Computed values

| Compound | Symmetry | System | measured | Theory | Remark | Result |
|---|---|---|---|---|---|---|
| AgF3Ni | #148 | - | - | r²SCAN | the magnetic order is undecided | site magnetic moment (max.) 1.71 μ_B; saturation magnetization 0.00 T; min(E_non-FM) − E_FM 0.0 meV per magnetic atom |
| Co3Ge2Na3O10 | #8 | no spin | - | r²SCAN | - | bulk modulus 114 GPa |
| RbSe2Tl | #119 | - | - | r²SCAN+rVV10 | - | volumetric mass density 5.90 g/cm^3; energy above the convex hull of competing phases 38 meV per atom; atomisation energy per atom 2.92 eV atom⁻¹ |
| Cs3TlF6 | P21/c | - | - | r²SCAN | - | calculated band-gap energy 4.5 eV |
| Br4I2NiSe2 | #2 | - | - | r²SCAN+rVV10 | the crystal is unstable | ΔE_rxn for decomposition yielding solid iodine -0.45 eV per I atom |
| Ac2Al2BrO7V | #100 | - | - | r²SCAN+U | - | volumetric mass density 6.25 g/cm^3; energy above the convex hull of competing phases 146 meV per atom |
| HO2Y | #31 | - | - | HSE06 | - | calculated band-gap energy 6.4 eV |
| FeGeKO4 | #150 | - | - | r²SCAN+U | - | ΔE_f -1.8 eV atom⁻¹ |
| Cd4MgTb | #216 | - | - | PBE | - | volume 24 A^3/atom |
| BrClGd | #160 | - | - | r²SCAN+rVV10 | - | net spin moment 2.7 μB per atom |
| BaBi2Sn | #123 | - | - | r²SCAN | - | volume 33 A^3/atom |
| AgBr6GdNa2 | #5 | - | - | r²SCAN+rVV10 | - | volume 30 A^3/atom |
| Cr2ClF5 | C2 | - | - | r²SCAN+U | - | calculated E_g^dir 2.59 eV |
| SrCa2(O2)3 | P63/mmc | - | - | r²SCAN | - | ΔE_f -2.0 eV atom⁻¹ |
| CaKP | #129 | - | - | HSEsol | - | calculated E_g^dir 2.64 eV; volumetric mass density 1.99 g/cm^3; energy above the convex hull of competing phases -49 meV per atom |
| TmNiIn | P-62m | - | - | r²SCAN | - | volume 19 A^3/atom |
| ClFeO | #87 | - | ClFeO (orthorhombic): formation enthalpy -410 kJ/mol | r²SCAN+rVV10 | - | ΔE_f -1.5 eV atom⁻¹ |
| Bi5Li7Mg4 | #82 | - | - | r²SCAN | - | volumetric mass density 5.08 g/cm^3; energy above the convex hull of competing phases 7 meV per atom; atomisation energy per atom 2.39 eV atom⁻¹ |
| V2Si2O9 | P-3m1 | - | - | PBE | - | ΔE_f -2.5 eV atom⁻¹ |
| O3Sb2 | #84 | - | - | PBE | - | net spin moment 0.0 μB per atom |
| CoSbTh | #216 | - | - | PBE | - | ΔE_f -0.7 eV atom⁻¹ |
| B3Pt4 | #8 | - | - | PBE | - | calculated band-gap energy 0.0 eV |
| KBa2IO6 | Fm-3m | - | - | r²SCAN | - | net spin moment 0.0 μB per atom |
| Cs6Au3Bi | C2/m | - | - | PBE | - | volumetric mass density 3.87 g/cm^3; energy above the convex hull of competing phases 39 meV per atom; atomisation energy per atom 1.89 eV atom⁻¹ |
| GeO2 | #82 | - | GeO2 (P42/mnm): volume 9.21 Å³/atom (diffraction) | r²SCAN | - | volume 23 A^3/atom |
| Cu2Se4SiSn | #40 | - | - | r²SCAN | - | ΔE_f -0.2 eV atom⁻¹ |
| Ir5NiSi2 | #42 | - | - | r²SCAN | - | net spin moment 0.1 μB per atom |
| NiThI | P-3m1 | - | - | r²SCAN+rVV10 | - | volumetric mass density 8.17 g/cm^3; energy above the convex hull of competing phases 11 meV per atom; atomisation energy per atom 5.13 eV atom⁻¹; density of states at the Fermi level 0.69 per eV per atom |
| O3SeZr2 | #164 | - | - | r²SCAN | - | volume 15 A^3/atom |
| CsCl-type RuSi | #221 | - | RuSi (phase not stated): formation enthalpy -67 kJ/mol (298 K) | the RPA on formation and cohesion (on PBEsol's orbitals) | - | RPA energy of formation ΔE_f -0.58 eV atom⁻¹; cohesive energy in the random-phase approximation 6.00 eV atom⁻¹ |
| AsFeGeMn3 | #99 | - | - | r²SCAN | - | net spin moment 1.9 μB per atom |
| Na4ICl3 | P63/mmc | - | - | PBE | - | volume 32 A^3/atom |